Relaxed structures from a DFT study of Co on Ti's site in PbTiO3 (P4mm)

They can include metastable forms and reference structures, such as a clean host or a free molecule. Learned potentials proposed many of the starting structures, and made any amorphous part.

A periodic cell (CoO69Pb23Ti22, charge +1, atomic moments summing to 1.9 μB), relaxed in r2SCAN with forces of up to 0.13 eV/Å left:
115
Lattice="-11.5269 3.8423 0 0 -11.5269 4.4826 -3.8423 7.6846 8.9651" pbc="T T T"
Pb -11.514 3.857 0.095
O -3.833 -1.908 1.697
O -9.607 0.017 1.709
O -5.768 0.014 1.696
O -1.904 0.016 1.682
O -11.516 1.942 1.678
O -7.695 1.942 1.683
O -3.831 1.932 1.707
O -9.608 3.919 1.655
Ti -9.606 -1.92 2.148
Ti -5.761 -1.916 2.138
Ti -1.911 -1.91 2.138
Ti -9.607 1.936 2.137
Ti -5.768 1.933 2.138
Ti -1.907 1.927 2.136
O -9.609 5.765 3.643
O -9.606 -5.77 3.878
O -5.771 -5.77 3.903
O -1.924 -5.762 3.902
O -9.611 -1.937 3.908
O -5.76 -1.915 3.899
O -1.903 -1.907 3.898
O -9.606 1.947 3.889
O -5.784 1.94 3.897
O -1.895 1.926 3.888
Pb -7.696 -7.67 4.577
Pb -3.842 -7.683 4.591
Pb -11.515 -3.855 4.575
Pb -7.694 -3.858 4.572
Pb -3.843 -3.843 4.589
Pb -11.527 -0.009 4.587
Pb -7.689 -0.01 4.583
Pb -3.851 -0.002 4.585
Pb -11.541 3.829 4.591
Pb -7.675 3.828 4.59
Pb -3.841 3.842 4.582
O -11.454 -5.761 6.136
O -7.758 -5.766 6.138
O -9.604 -3.917 6.135
O -11.524 1.932 6.149
O -7.688 1.935 6.147
O -5.777 3.843 6.146
O -13.435 7.683 6.149
O -5.777 -7.675 6.158
O -1.904 -7.693 6.157
O -3.85 -5.769 6.186
O -5.777 -3.858 6.157
O -1.911 -3.85 6.167
O -11.517 -1.936 6.16
O -7.694 -1.938 6.154
O -3.845 -1.924 6.167
O -9.605 -0.01 6.181
O -5.773 -0.005 6.165
O -3.839 1.925 6.164
O -13.436 3.842 6.151
O -9.607 3.861 6.154
O -11.507 5.765 6.153
O -7.705 5.763 6.152
Co -9.605 -5.762 6.471
Ti -5.772 -5.765 6.613
Ti -1.915 -5.774 6.617
Ti -9.604 -1.932 6.611
Ti -5.772 -1.932 6.611
Ti -1.922 -1.926 6.617
Ti -9.605 1.925 6.615
Ti -5.763 1.919 6.614
Ti -13.44 5.763 6.617
Ti -5.771 5.763 6.615
Ti -9.603 5.765 6.68
O -5.785 -5.767 8.365
O -13.427 -1.944 8.374
O -9.601 -1.95 8.362
O -5.784 -1.944 8.37
O -13.445 1.915 8.375
O -9.604 1.925 8.369
O -5.765 1.923 8.371
O -13.444 5.768 8.372
O -9.604 5.77 8.43
O -5.769 5.762 8.37
O -13.447 9.616 8.378
Pb -11.537 -3.827 9.073
Pb -7.669 -3.827 9.068
Pb -3.839 -3.85 9.062
Pb -11.518 0 9.066
Pb -7.684 0.006 9.07
Pb -3.846 0.003 9.071
Pb -11.527 3.846 9.082
Pb -7.678 3.845 9.084
Pb -3.841 3.847 9.079
Pb -11.533 7.695 9.086
Pb -7.678 7.696 9.087
O -3.845 -5.771 10.646
O -9.602 -3.862 10.633
O -5.777 -3.846 10.627
O -11.524 -1.937 10.633
O -7.684 -1.939 10.631
O -3.846 -1.932 10.637
O -13.445 -0.006 10.636
O -9.601 -0.007 10.648
O -5.767 -0.003 10.649
O -11.524 1.917 10.643
O -3.84 1.922 10.65
O -13.45 3.844 10.647
O -7.681 1.922 10.653
O -9.602 3.842 10.662
O -5.755 3.849 10.657
O -11.531 5.77 10.661
Ti -13.448 -1.92 11.101
Ti -9.603 -1.928 11.099
Ti -5.761 -1.922 11.1
Ti -13.448 1.92 11.087
Ti -9.604 1.92 11.107
Ti -5.759 1.922 11.109
O -9.599 -1.928 12.856
O -5.754 -1.923 12.86

A periodic cell (CoO69Pb23Ti22, charge -2, atomic moments summing to 2.9 μB), relaxed in r2SCAN with forces of up to 0.18 eV/Å left:
115
Lattice="-11.5269 3.8423 0 0 -11.5269 4.4826 -3.8423 7.6846 8.9651" pbc="T T T"
Pb -11.483 3.887 0.177
O -3.847 -1.942 1.674
O -9.605 -0.012 1.665
O -5.755 -0.012 1.674
O -1.945 -0.016 1.701
O -11.536 1.89 1.705
O -7.673 1.89 1.701
O -3.846 1.905 1.667
O -9.605 3.768 1.7
Ti -9.61 -1.919 2.123
Ti -5.766 -1.926 2.128
Ti -1.924 -1.926 2.138
Ti -5.756 1.917 2.138
Ti -9.602 1.925 2.157
Ti -1.916 1.92 2.155
O -9.612 -5.766 3.844
O -5.758 -5.764 3.88
O -1.933 -5.761 3.893
O -9.609 -1.911 3.879
O -5.762 -1.918 3.884
O -1.935 -1.934 3.896
O -9.606 1.932 3.925
O -5.749 1.907 3.896
O -1.909 1.92 3.924
O -9.599 5.772 4.206
Pb -7.77 3.934 4.55
Pb -3.848 -7.685 4.6
Pb -3.859 -3.842 4.59
Pb -11.531 0.002 4.592
Pb -7.688 0.004 4.588
Pb -3.832 0.003 4.581
Pb -3.844 3.848 4.584
Pb -11.452 3.919 4.557
Pb -7.738 -7.636 4.661
Pb -11.483 -3.891 4.662
Pb -7.736 -3.885 4.655
O -3.845 -5.751 6.15
O -9.61 0.002 6.147
O -5.743 -7.693 6.189
O -1.95 -7.676 6.185
O -11.6 -5.766 6.18
O -7.619 -5.762 6.18
O -9.611 -3.771 6.175
O -5.747 -3.826 6.182
O -1.936 -3.831 6.157
O -11.545 -1.894 6.181
O -7.677 -1.894 6.178
O -3.841 -1.904 6.155
O -5.756 0.008 6.15
O -11.53 1.919 6.168
O -7.688 1.919 6.161
O -3.85 1.925 6.152
O -13.453 3.849 6.166
O -9.61 3.824 6.202
O -5.758 3.849 6.163
O -11.546 5.764 6.205
O -7.665 5.767 6.209
O -13.453 7.683 6.16
Ti -5.777 -5.761 6.635
Ti -1.933 -5.758 6.62
Ti -9.61 -1.929 6.63
Ti -5.764 -1.912 6.617
Ti -1.916 -1.908 6.607
Ti -9.606 1.909 6.615
Ti -5.778 1.935 6.6
Ti -13.461 5.768 6.615
Ti -9.605 5.764 6.582
Ti -5.75 5.766 6.627
Co -9.61 -5.765 6.729
O -5.779 -5.759 8.405
O -13.465 -1.906 8.377
O -9.608 -1.934 8.399
O -5.756 -1.901 8.374
O -13.449 1.928 8.368
O -9.607 1.902 8.376
O -5.771 1.924 8.359
O -13.469 5.764 8.376
O -9.609 5.756 8.356
O -5.75 5.751 8.386
O -13.445 9.586 8.361
Pb -11.444 -3.925 9.033
Pb -7.776 -3.927 9.034
Pb -3.868 -3.846 9.066
Pb -11.527 -0.02 9.065
Pb -7.689 -0.016 9.067
Pb -3.855 0.005 9.063
Pb -7.691 3.846 9.054
Pb -11.519 3.853 9.051
Pb -3.842 3.854 9.075
Pb -11.521 7.689 9.064
Pb -7.681 7.676 9.064
O -3.836 -5.763 10.636
O -11.525 -1.916 10.645
O -3.85 -1.917 10.624
O -13.451 -0.002 10.624
O -9.609 0.005 10.64
O -5.769 0 10.637
O -11.529 1.923 10.623
O -7.689 1.919 10.636
O -3.851 1.919 10.643
O -13.45 3.846 10.62
O -9.61 3.837 10.631
O -5.777 3.832 10.641
O -11.528 5.759 10.636
O -9.606 -3.821 10.693
O -5.761 -3.845 10.651
O -7.692 -1.912 10.652
Ti -13.437 -1.931 11.087
Ti -9.61 -1.909 11.115
Ti -5.779 -1.933 11.091
Ti -13.453 1.921 11.055
Ti -9.611 1.921 11.089
Ti -5.769 1.917 11.104
O -5.781 -1.931 12.846
O -9.606 -1.914 12.872

A periodic cell (CoO69Pb23Ti22, atomic moments summing to 4.8 μB), relaxed in r2SCAN:
115
Lattice="-11.5269 3.8423 0 0 -11.5269 4.4826 -3.8423 7.6846 8.9651" pbc="T T T"
Pb -11.495 3.874 0.133
O -3.84 -1.918 1.689
O -9.607 0.004 1.687
O -5.764 0.004 1.687
O -1.919 0.003 1.692
O -11.525 1.924 1.69
O -7.688 1.923 1.69
O -3.841 1.924 1.689
O -9.607 3.851 1.685
Ti -9.607 -1.921 2.131
Ti -5.765 -1.92 2.138
Ti -1.918 -1.919 2.14
Ti -9.606 1.93 2.147
Ti -5.765 1.926 2.137
Ti -1.913 1.923 2.147
O -9.605 -5.767 3.838
O -5.771 -5.765 3.889
O -1.923 -5.764 3.898
O -9.609 -1.931 3.89
O -5.764 -1.92 3.896
O -1.917 -1.917 3.899
O -9.606 1.927 3.906
O -5.771 1.927 3.896
O -1.915 1.921 3.906
O -9.604 5.763 3.907
Pb -7.718 -7.652 4.612
Pb -3.844 -7.686 4.591
Pb -11.497 -3.877 4.612
Pb -7.721 -3.877 4.611
Pb -3.851 -3.844 4.589
Pb -11.528 -0.008 4.588
Pb -7.689 -0.01 4.586
Pb -3.845 0 4.586
Pb -11.531 3.838 4.594
Pb -7.683 3.84 4.593
Pb -3.845 3.844 4.583
O -5.767 -7.683 6.17
O -1.92 -7.689 6.168
O -11.517 -5.763 6.168
O -7.7 -5.765 6.167
O -3.847 -5.765 6.167
O -9.607 -3.856 6.165
O -5.766 -3.848 6.169
O -1.92 -3.846 6.163
O -11.524 -1.924 6.168
O -7.688 -1.924 6.166
O -3.844 -1.922 6.164
O -9.606 -0.006 6.167
O -5.766 -0.001 6.162
O -11.528 1.923 6.16
O -7.685 1.924 6.156
O -3.843 1.923 6.163
O -13.446 3.842 6.162
O -9.607 3.845 6.169
O -5.768 3.843 6.16
O -11.524 5.764 6.17
O -7.688 5.764 6.169
O -13.445 7.686 6.156
Co -9.606 -5.765 6.647
Ti -5.773 -5.766 6.624
Ti -1.921 -5.77 6.614
Ti -9.606 -1.932 6.624
Ti -5.769 -1.925 6.615
Ti -1.922 -1.924 6.617
Ti -9.605 1.92 6.613
Ti -5.765 1.921 6.614
Ti -13.447 5.766 6.616
Ti -9.604 5.767 6.635
Ti -5.763 5.766 6.622
O -5.772 -5.768 8.383
O -13.441 -1.936 8.372
O -9.605 -1.933 8.382
O -5.775 -1.929 8.372
O -13.449 1.917 8.376
O -9.6 1.919 8.37
O -5.766 1.922 8.372
O -13.45 5.771 8.372
O -9.602 5.768 8.391
O -5.764 5.764 8.378
O -13.448 9.613 8.372
Pb -11.528 -3.837 9.073
Pb -7.684 -3.839 9.074
Pb -3.848 -3.849 9.057
Pb -11.519 -0.005 9.057
Pb -7.685 0.002 9.068
Pb -3.85 0.007 9.06
Pb -7.68 3.845 9.073
Pb -11.523 3.852 9.061
Pb -3.842 3.852 9.075
Pb -11.527 7.696 9.075
Pb -7.678 7.689 9.079
O -3.843 -5.766 10.644
O -5.769 -3.844 10.637
O -11.525 -1.927 10.64
O -7.685 -1.925 10.643
O -3.85 -1.924 10.621
O -13.447 -0.008 10.62
O -9.603 -0.002 10.644
O -5.766 0 10.643
O -11.521 1.921 10.62
O -7.684 1.923 10.647
O -3.844 1.923 10.644
O -13.45 3.849 10.621
O -9.604 3.844 10.644
O -11.528 5.767 10.645
O -9.604 -3.846 10.652
O -5.763 3.843 10.651
Ti -13.447 -1.918 11.096
Ti -9.606 -1.92 11.105
Ti -5.761 -1.921 11.096
Ti -13.448 1.921 11.054
Ti -9.607 1.922 11.096
Ti -5.762 1.92 11.106
O -9.603 -1.923 12.861
O -5.757 -1.925 12.855

A periodic cell (CoO36Pb12Ti11, charge +2, net moment 3 μB), relaxed in HSE06 with forces of up to 0.25 eV/Å left:
60
Lattice="7.6846 -3.8423 4.4826 3.8423 7.6846 -4.4826 -3.8423 7.6846 4.4826" pbc="T T T"
Pb 3.848 7.695 -4.333
O 3.858 5.781 -2.802
Ti 5.767 5.759 -2.334
O 1.932 1.917 -0.627
O 1.951 5.756 -0.609
O 5.787 5.782 -0.622
O 1.945 9.611 -0.615
Pb 0.002 3.837 0.135
Pb 3.838 3.828 0.134
Pb 0.003 7.683 0.147
Pb 7.679 3.844 0.174
Pb 3.816 7.661 0.167
Pb 7.707 7.659 0.179
Pb 0.001 11.527 0.16
Pb 3.817 11.549 0.166
O 1.92 0.086 1.648
O 0.084 1.922 1.65
O 3.756 1.92 1.637
O 1.922 3.755 1.64
O 5.739 0.006 1.69
O 7.672 1.929 1.716
O 5.737 3.835 1.687
O 9.622 3.855 1.695
O 0.007 5.743 1.669
O 3.83 5.744 1.659
O 7.689 5.762 1.702
O 1.927 7.673 1.697
O 5.753 7.694 1.687
O 0.009 9.599 1.675
O 3.853 9.603 1.674
O 1.927 11.537 1.696
Co 1.926 1.921 1.981
Ti 9.618 1.92 2.149
Ti 1.918 5.768 2.141
Ti 5.747 5.763 2.149
Ti 5.771 1.922 2.154
Ti 9.607 5.759 2.156
Ti 1.926 9.604 2.152
Ti 5.758 9.607 2.203
O 1.944 1.924 3.589
O 5.766 -1.922 3.873
O 5.746 1.925 3.868
O 1.933 5.741 3.853
O -1.908 5.773 3.866
O 5.737 5.755 3.867
O 1.917 9.61 3.875
O 5.762 9.612 3.923
Pb 0 7.694 4.615
Pb 3.831 7.688 4.646
Pb 3.86 3.865 4.655
O -0.009 5.776 6.144
O 5.773 -0.011 6.162
O 3.824 1.91 6.164
O 1.909 3.829 6.167
O 5.758 3.836 6.154
O 3.832 5.759 6.155
O 5.76 7.688 6.173
Ti 5.763 1.922 6.628
Ti 1.916 5.761 6.631
Ti 5.77 5.768 6.62

A periodic cell (CoO36Pb12Ti11, charge +1, net moment 2 μB), relaxed in HSE06:
60
Lattice="7.6846 -3.8423 4.4826 3.8423 7.6846 -4.4826 -3.8423 7.6846 4.4826" pbc="T T T"
Pb 3.853 7.695 -4.357
O 3.859 5.777 -2.794
Ti 5.764 5.774 -2.328
O 1.929 1.918 -0.634
O 1.943 5.765 -0.61
O 5.779 5.782 -0.618
O 1.945 9.61 -0.619
Pb 0.012 3.835 0.118
Pb 3.836 3.829 0.119
Pb 0.002 7.678 0.139
Pb 0.002 11.534 0.148
Pb 7.681 3.841 0.157
Pb 3.818 7.655 0.158
Pb 7.706 7.658 0.163
Pb 3.819 11.553 0.159
O 1.921 3.753 1.648
O 5.745 0.008 1.691
O 1.919 0.087 1.65
O 0.085 1.921 1.65
O 3.754 1.919 1.653
O 7.673 1.928 1.723
O 5.744 3.837 1.688
O 9.62 3.855 1.692
O 0.008 5.745 1.677
O 3.829 5.75 1.67
O 7.69 5.765 1.705
O 1.929 7.671 1.697
O 5.752 7.693 1.691
O 0.013 9.601 1.682
O 3.855 9.602 1.685
O 1.93 11.54 1.699
Co 1.922 1.92 1.995
Ti 1.916 5.753 2.148
Ti 5.763 1.924 2.159
Ti 9.616 1.928 2.15
Ti 5.751 5.76 2.152
Ti 9.615 5.758 2.154
Ti 1.929 9.604 2.155
Ti 5.759 9.603 2.21
O 1.923 1.918 3.595
O 5.761 -1.914 3.871
O 5.746 1.925 3.869
O 1.927 5.745 3.856
O -1.908 5.763 3.86
O 5.742 5.754 3.87
O 1.92 9.604 3.874
O 5.758 9.605 3.927
Pb 3.862 3.866 4.639
Pb -0.005 7.699 4.604
Pb 3.836 7.693 4.635
O 5.769 -0.012 6.154
O 3.824 1.91 6.177
O 1.911 3.828 6.176
O 5.757 3.836 6.154
O -0.011 5.772 6.155
O 3.834 5.756 6.163
O 5.766 7.69 6.176
Ti 5.764 1.914 6.623
Ti 1.913 5.766 6.632
Ti 5.772 5.769 6.617

A periodic cell (CoO36Pb12Ti11, net moment 5 μB), relaxed in HSE06 with forces of up to 0.12 eV/Å left:
60
Lattice="7.6846 -3.8423 4.4826 3.8423 7.6846 -4.4826 -3.8423 7.6846 4.4826" pbc="T T T"
Pb 3.869 7.715 -4.329
O 3.848 5.762 -2.804
Ti 5.762 5.772 -2.326
O 1.931 1.92 -0.681
O 1.937 5.755 -0.632
O 5.771 5.772 -0.609
O 1.943 9.607 -0.615
Pb 0.032 3.813 0.149
Pb 0.017 7.674 0.118
Pb 0.01 11.541 0.126
Pb 3.813 3.81 0.16
Pb 7.681 3.841 0.152
Pb 3.826 7.667 0.157
Pb 7.701 7.668 0.157
Pb 3.827 11.547 0.151
O 0.008 9.602 1.648
O 1.919 0.008 1.676
O 5.757 0.004 1.686
O 0.013 1.919 1.676
O 3.828 1.918 1.682
O 7.678 1.92 1.685
O 1.919 3.832 1.675
O 5.758 3.84 1.694
O 9.607 3.846 1.682
O 0.003 5.76 1.673
O 3.839 5.762 1.687
O 7.684 5.764 1.688
O 1.923 7.677 1.675
O 5.759 7.684 1.69
O 3.846 9.604 1.682
O 1.924 11.533 1.675
Ti 9.61 1.923 2.131
Ti 1.92 9.605 2.128
Co 1.923 1.92 2.155
Ti 5.758 1.919 2.156
Ti 1.917 5.756 2.152
Ti 5.759 5.759 2.152
Ti 9.618 5.758 2.15
Ti 5.762 9.609 2.161
O -1.907 5.77 3.846
O 1.914 9.608 3.847
O 5.768 -1.917 3.855
O 1.924 1.916 3.862
O 5.76 1.919 3.874
O 1.918 5.756 3.867
O 5.756 5.757 3.872
O 5.761 9.608 3.878
Pb 3.842 3.849 4.619
Pb -0.029 7.717 4.636
Pb 3.82 7.7 4.611
O 5.761 3.835 6.128
O 3.834 5.759 6.135
O 5.762 7.693 6.134
O 5.763 -0.008 6.162
O 3.836 1.916 6.164
O 1.916 3.838 6.164
O -0.006 5.76 6.166
Ti 5.768 1.92 6.61
Ti 1.918 5.768 6.618
Ti 5.768 5.768 6.574

A periodic cell (CoO36Pb12Ti11, charge -1, net moment 4 μB), relaxed in HSE06 with forces of up to 0.12 eV/Å left:
60
Lattice="7.6846 -3.8423 4.4826 3.8423 7.6846 -4.4826 -3.8423 7.6846 4.4826" pbc="T T T"
Pb 3.884 7.726 -4.307
O 3.837 5.749 -2.806
Ti 5.765 5.774 -2.329
O 1.929 1.92 -0.686
O 1.92 5.754 -0.639
O 5.777 5.774 -0.609
O 1.935 9.606 -0.614
Pb 7.683 3.842 0.135
Pb 0.013 7.668 0.122
Pb 3.862 7.691 0.133
Pb 7.674 7.693 0.132
Pb 0.008 11.547 0.12
Pb 3.855 11.521 0.128
Pb 0.045 3.798 0.178
Pb 3.797 3.797 0.183
O 0.002 9.604 1.641
O 1.918 -0.038 1.673
O 5.773 -0.005 1.681
O -0.038 1.917 1.674
O 3.88 1.92 1.678
O 7.684 1.913 1.66
O 5.779 3.846 1.692
O 9.587 3.837 1.683
O 1.921 3.878 1.672
O -0.002 5.773 1.675
O 3.849 5.773 1.686
O 7.681 5.766 1.671
O 1.921 7.686 1.657
O 5.765 7.682 1.691
O 3.837 9.603 1.683
O 1.92 11.526 1.66
Ti 9.603 1.918 2.125
Ti 1.923 5.753 2.149
Ti 5.769 5.759 2.147
Ti 9.622 5.766 2.147
Ti 1.916 9.607 2.122
Ti 5.764 9.61 2.127
Ti 5.749 1.918 2.155
Co 1.919 1.919 2.266
O -1.91 5.77 3.849
O 1.923 9.604 3.84
O 5.756 9.603 3.848
O 5.764 -1.917 3.855
O 5.759 1.921 3.875
O 1.928 5.755 3.868
O 5.773 5.761 3.867
O 1.925 1.922 3.993
Pb 3.811 3.816 4.596
Pb 3.82 7.7 4.6
Pb -0.051 7.729 4.66
O 5.762 3.84 6.126
O 3.837 5.756 6.132
O 5.758 7.685 6.123
O 5.75 0.007 6.169
O 3.845 1.924 6.17
O 1.919 3.846 6.165
O 0.004 5.748 6.167
Ti 5.769 1.923 6.612
Ti 1.92 5.769 6.62
Ti 5.759 5.761 6.566

A periodic cell (CoO36Pb12Ti11, charge -2, net moment 3 μB), relaxed in HSE06 with forces of up to 0.23 eV/Å left:
60
Lattice="7.6846 -3.8423 4.4826 3.8423 7.6846 -4.4826 -3.8423 7.6846 4.4826" pbc="T T T"
Pb 3.879 7.721 -4.296
O 3.829 5.731 -2.814
Ti 5.775 5.747 -2.341
O 1.918 1.915 -0.681
O 1.906 5.754 -0.651
O 5.777 5.773 -0.613
O 1.938 9.61 -0.619
Pb 7.689 3.849 0.122
Pb 0.004 7.671 0.125
Pb 3.938 7.77 0.089
Pb 7.62 7.751 0.103
Pb -0.001 11.544 0.114
Pb 3.907 11.468 0.102
Pb 0.036 3.807 0.193
Pb 3.794 3.814 0.193
O 7.689 1.905 1.638
O 1.915 7.704 1.648
O -0.009 9.605 1.641
O 1.913 -0.098 1.667
O 5.782 -0.007 1.681
O -0.092 1.914 1.664
O 3.932 1.924 1.677
O 5.792 3.845 1.689
O 9.573 3.83 1.672
O 1.924 3.94 1.67
O 0.002 5.791 1.677
O 3.864 5.782 1.695
O 7.675 5.761 1.659
O 5.776 7.67 1.699
O 3.823 9.604 1.694
O 1.911 11.511 1.651
Ti 5.764 1.918 2.149
Ti 9.603 1.913 2.118
Ti 1.942 5.783 2.139
Ti 5.77 5.755 2.148
Ti 9.598 5.779 2.131
Ti 1.903 9.607 2.126
Ti 5.767 9.611 2.084
Co 1.916 1.917 2.239
O 1.917 9.601 3.845
O 5.755 9.596 3.816
O 5.765 -1.918 3.866
O 5.754 1.924 3.877
O -1.905 5.764 3.858
O 1.934 5.757 3.869
O 5.789 5.766 3.867
O 1.934 1.931 4.205
Pb 3.733 3.734 4.556
Pb 3.837 7.679 4.595
Pb -0.049 7.713 4.677
O 5.769 3.84 6.143
O 3.833 5.763 6.144
O 5.751 7.678 6.114
O 5.751 0.019 6.179
O 3.864 1.928 6.184
O 1.923 3.862 6.183
O 0.014 5.742 6.178
Ti 5.779 1.928 6.622
Ti 5.738 5.743 6.561
Ti 1.924 5.774 6.632

A periodic cell (CoO36Pb12Ti11, charge +3), relaxed in HSE06 with forces of up to 0.12 eV/Å left:
60
Lattice="7.6846 -3.8423 4.4826 3.8423 7.6846 -4.4826 -3.8423 7.6846 4.4826" pbc="T T T"
Pb 3.859 7.702 -4.318
O 3.907 5.675 -2.986
Ti 5.688 5.765 -2.322
O 2.253 2.205 -0.723
O 2.321 5.397 -0.721
O 2.159 9.736 -0.67
O 5.429 5.412 -0.63
Pb 0.122 11.527 -0.101
Pb 0.086 3.817 0.009
Pb -0.035 7.679 0.099
Pb 3.833 7.725 0.143
Pb 7.691 3.836 0.195
Pb 7.736 7.676 0.183
Pb 3.835 3.827 0.4
Pb 3.937 11.467 0.378
O 2.016 11.497 1.446
O 0.056 5.733 1.545
O 0.051 9.648 1.485
O 0.037 1.961 1.557
O 1.935 3.824 1.562
O 5.661 0.014 1.748
O 5.716 3.826 1.693
O 9.7 3.802 1.726
O 3.803 5.671 1.699
O 7.68 5.741 1.712
O 5.709 7.678 1.719
O 7.681 1.891 1.768
O 3.768 2.028 1.777
O 1.932 7.701 1.838
O 3.828 9.66 1.762
O 1.894 -0.016 1.904
Ti 9.712 1.831 2.062
Co 1.831 2.035 2.066
Ti 9.714 5.781 2.101
Ti 1.816 9.645 2.146
Ti 5.772 1.905 2.232
Ti 1.848 5.772 2.199
Ti 5.777 5.771 2.181
Ti 5.779 9.575 2.231
O 1.466 2.4 3.824
O -1.686 5.603 3.78
O 1.473 10.01 3.836
O 5.742 -1.945 3.898
O 5.75 1.951 3.944
O 1.69 5.553 3.906
O 5.75 5.735 3.891
O 5.767 9.604 3.941
Pb 3.782 3.813 4.612
Pb -0.098 7.715 4.716
Pb 3.857 7.675 4.66
O 5.767 7.669 5.976
O 5.748 -0.006 6.063
O 3.833 1.911 6.2
O 1.9 3.829 6.198
O 5.85 3.863 6.184
O -0.026 5.638 6.152
O 3.84 5.79 6.218
Ti 5.837 5.805 6.535
Ti 5.831 1.899 6.558
Ti 1.941 5.783 6.668

A periodic cell (CoO36Pb12Ti11, charge +3, net moment 4 μB), relaxed in HSE06 with forces of up to 0.10 eV/Å left:
60
Lattice="7.6846 -3.8423 4.4826 3.8423 7.6846 -4.4826 -3.8423 7.6846 4.4826" pbc="T T T"
Pb 3.87 7.706 -4.333
O 3.904 5.67 -3.02
Ti 5.657 5.742 -2.314
O 2.316 2.274 -0.775
O 2.329 5.424 -0.761
O 2.217 9.787 -0.713
O 5.338 5.373 -0.619
Pb 0.146 11.516 -0.127
Pb 0.125 3.801 -0.023
Pb -0.034 7.669 0.078
Pb 7.683 3.841 0.185
Pb 3.795 7.687 0.193
Pb 7.729 7.678 0.197
Pb 3.835 3.833 0.371
Pb 3.929 11.529 0.43
O 0.029 1.946 1.481
O 1.963 3.886 1.516
O 0.056 5.736 1.516
O 0.064 9.646 1.451
O 2.001 11.506 1.459
O 5.668 0.008 1.735
O 7.674 1.897 1.731
O 3.789 2.012 1.715
O 5.699 3.837 1.685
O 9.697 3.805 1.702
O 3.798 5.693 1.742
O 7.671 5.751 1.709
O 5.703 7.684 1.733
O 3.81 9.682 1.781
O 1.901 -0.065 1.876
O 1.921 7.69 1.853
Ti 9.714 1.845 2.024
Ti 9.726 5.785 2.061
Ti 5.761 1.908 2.206
Ti 1.824 5.737 2.199
Ti 5.76 5.771 2.192
Ti 1.825 9.627 2.155
Ti 5.777 9.585 2.229
Co 1.833 2.022 2.265
O -1.609 5.523 3.775
O 1.505 9.979 3.84
O 5.743 -1.92 3.926
O 5.738 1.969 3.918
O 1.549 5.418 3.901
O 5.755 5.709 3.907
O 5.749 9.604 3.938
O 1.448 2.387 3.961
Pb 3.844 3.837 4.681
Pb -0.112 7.738 4.734
Pb 3.848 7.701 4.654
O 5.763 7.677 5.939
O 5.756 0.002 6.034
O 3.846 1.912 6.232
O 1.896 3.847 6.245
O 5.854 3.859 6.177
O -0.033 5.649 6.225
O 3.844 5.795 6.225
Ti 5.868 5.832 6.5
Ti 5.854 1.877 6.558
Ti 1.941 5.796 6.699

A periodic cell (CoO36Pb12Ti11, charge +3, net moment 2 μB), relaxed in HSE06 with forces of up to 0.14 eV/Å left:
60
Lattice="7.6846 -3.8423 4.4826 3.8423 7.6846 -4.4826 -3.8423 7.6846 4.4826" pbc="T T T"
Pb 3.849 7.689 -4.372
O 3.88 5.767 -2.966
Ti 5.71 5.687 -2.341
O 2.32 2.292 -0.716
O 2.328 5.385 -0.687
O 5.438 5.423 -0.642
O 1.986 9.599 -0.645
Pb 0.054 3.821 0.107
Pb -0.011 7.684 0.126
Pb 3.845 11.576 0.13
Pb 7.677 3.818 0.181
Pb 3.802 7.652 0.183
Pb 7.739 7.699 0.18
Pb 3.826 3.811 0.354
O 0.026 9.616 1.482
O 0.12 1.94 1.636
O 1.978 3.746 1.636
O 3.803 5.674 1.647
O 1.893 11.541 1.551
O 5.697 0.028 1.724
O 1.903 0.097 1.704
O 3.74 1.949 1.659
O 5.651 3.801 1.682
O 9.676 3.809 1.73
O 0.045 5.702 1.662
O 7.664 5.709 1.731
O 5.702 7.671 1.727
O 7.685 1.917 1.814
O 1.924 7.688 1.765
O 3.801 9.642 1.788
Co 1.917 1.914 2.053
Ti 9.72 1.85 2.085
Ti 9.633 5.728 2.134
Ti 1.855 9.704 2.121
Ti 5.816 1.88 2.233
Ti 1.881 5.818 2.205
Ti 5.767 5.781 2.166
Ti 5.716 9.632 2.23
O 1.92 1.952 3.654
O -1.87 5.75 3.825
O 1.507 9.996 3.827
O 5.744 -1.931 3.911
O 5.729 1.895 3.947
O 5.723 5.74 3.881
O 1.899 5.757 3.915
O 5.758 9.654 3.939
Pb 7.723 7.712 4.404
Pb 3.858 3.882 4.688
Pb 3.811 7.648 4.655
Pb -0.043 7.704 4.651
O 5.792 7.697 5.977
O 5.747 -0.03 6.144
O 3.817 1.898 6.187
O 1.924 3.847 6.211
O 5.811 3.871 6.181
O 3.864 5.816 6.217
O -0.053 5.75 6.253
Ti 5.855 5.848 6.542
Ti 5.771 1.922 6.593
Ti 1.892 5.756 6.676

A periodic cell (CoO36Pb12Ti11, charge +1, net moment 4 μB), relaxed in HSE06:
60
Lattice="7.6846 -3.8423 4.4826 3.8423 7.6846 -4.4826 -3.8423 7.6846 4.4826" pbc="T T T"
Pb 3.877 7.717 -4.317
O 3.857 5.775 -2.815
Ti 5.771 5.759 -2.334
O 1.934 1.913 -0.696
O 1.951 5.744 -0.628
O 5.78 5.776 -0.617
O 1.95 9.607 -0.622
Pb 0.01 7.671 0.128
Pb 3.863 7.697 0.144
Pb 0.012 11.545 0.129
Pb 3.857 11.517 0.14
Pb 0.029 3.81 0.158
Pb 3.806 3.814 0.166
Pb 7.681 3.85 0.16
Pb 7.674 7.698 0.155
O 0.01 9.602 1.633
O 5.742 0.009 1.68
O 1.921 0.056 1.686
O 0.064 1.919 1.677
O 3.771 1.92 1.672
O 7.671 1.928 1.694
O 1.92 3.781 1.683
O 5.742 3.833 1.686
O 9.617 3.851 1.683
O 0.012 5.748 1.659
O 3.835 5.749 1.671
O 7.689 5.756 1.696
O 1.923 7.678 1.687
O 5.753 7.683 1.703
O 3.838 9.602 1.691
O 1.922 11.536 1.685
Co 1.925 1.92 2.117
Ti 9.618 1.917 2.133
Ti 1.921 5.77 2.14
Ti 9.613 5.765 2.144
Ti 1.912 9.609 2.145
Ti 5.761 1.919 2.152
Ti 5.752 5.761 2.152
Ti 5.76 9.611 2.173
O 5.786 -1.917 3.868
O 1.935 1.916 3.866
O 5.745 1.915 3.866
O 1.924 5.747 3.856
O -1.896 5.786 3.854
O 5.747 5.753 3.871
O 1.89 9.612 3.869
O 5.758 9.616 3.891
Pb 3.813 3.818 4.617
Pb -0.035 7.708 4.646
Pb 3.823 7.691 4.62
O 5.761 3.828 6.119
O 3.825 5.764 6.122
O 5.763 7.695 6.129
O 5.773 -0.007 6.161
O 3.836 1.909 6.171
O 1.909 3.841 6.175
O -0.004 5.771 6.157
Ti 5.771 1.926 6.614
Ti 1.921 5.767 6.627
Ti 5.763 5.761 6.559
